formula & space group & case & functional & remark & result & measured \\
\hline
ordered WGe$_{0.6}$Si$_{1.4}$ & #42 & biaxial ε$_∥$ = +1.5%, (001) plane & MACE-MPA-0 (machine-learned potential) & - & volume 14.3 Å³ per atom & - \\
fcc Ti & - & - & EAM (force field) & - & volume 17.9 Å³ per atom & Ti (P63/mmc): volume = 17.66 Å³/atom (diffraction) \\
Zn$_2$Cd$_4$SeTe$_5$ & #25 & - & SevenNet-0+D3(BJ) (machine-learned potential) & - & volume 31.4 Å³ per atom & - \\
Ba5Nb4MnO15 & R-3m & - & PBE+U & - & lattice constant a 5.882 Å; lattice constant c 36.06 Å & - \\
GeSi3 & Pmm2 & at 1 GPa & DFT (PBEsol) & - & longest distance from Si to its first shell of neighbours 2.390 Å; change in volume -1.103 % & - \\
ordered In$_{0.5}$Al$_{0.5}$N & #156 & - & SCAN & doubtful: it includes the strain energy of another functional's geometry & formation energy -0.73 eV per atom & - \\
SbVC2 & R3m & - & DFT-LDA & without LO-TO splitting & highest zone-center phonon 731 cm⁻¹ & - \\
Sr$_3$SnTi$_2$O$_9$ & #123 & - & MACE-MPA-0 (machine-learned potential) & without LO-TO splitting & highest zone-center phonon 751 cm⁻¹ & - \\
CoO & #119 & +2.4% [110]/[001] shear strain & PBEsol+U & - & largest spin moment on one atom 2.548 μB & unstrained CoO (Fm-3m): ordered moment = 3.8 μB (for Co, bulk) \\
Tl$_2$Te$_5$ & #87 & - & DFT (PBE) & - & volume 38.6 Å³ per atom & - \\
ordered ZnS$_{0.6}$Te$_{0.4}$ & #160 & - & PET-MAD-S 1.6 (machine-learned potential) & - & bulk modulus 60 GPa & - \\
Li4AgCuAs2 & R3m & - & DFT (PBE) & - & volume 14.7 Å³ per atom & - \\
KLaTi$_2$O$_6$ & #123 & uniaxial strain ∥ [100]: +1.5% & DFT-LDA & - & volume 11.6 Å³ per atom & - \\
Zr$_2$TiO$_6$ & #139 & - & DFT-LDA & - & calculated smallest direct gap 1.440 eV & - \\
Al$_5$P$_2$As$_2$Sb & #119 & - & SCAN & - & electron effective mass 0.36 electron masses & - \\
AsF$_5$ & #87 & at 0.5 GPa & SevenNet-l3i5+D3(BJ) (machine-learned potential) & - & volume 13.4 Å³ per atom & AsF5 (P63/mmc) at ambient pressure: volume = 15.42 Å³/atom (diffraction) \\